Task: estimate the B3LYP result for Ni (space group Fm-3m).
Answer: spin magnetic moment μS on the nickel atom 0.88 μB
In experiments on it, the ordered moment is 0.6 μB (fcc, for Ni, 0 K, neutron diffraction).

Q: What does vdW-DF3-opt2 give for Heusler GaTiNi2 (space group Fm-3m, #225)?
A: The spin magnetic moment μS on the nickel atom is 0.00 μB and the spin magnetic moment μS on the titanium atom is 0.00 μB.

Q: What does AM05 give for monoclinic NiNaO2?
A: The spin magnetic moment μS on the nickel atom is 0.62 μB.
As measured, it has an ordered moment of 1 μB (monoclinic Jahn-Teller distorted layered structure, powder, for Ni, neutron diffraction).

Q: What does optB86b-vdW give for Ba2NiWO6 (space group Fm-3m)?
A: The spin magnetic moment μS on the nickel atom is 1.55 μB.
Experimentally, it has an ordered moment of 2.3 μB (perovskite, for Ni, neutron diffraction).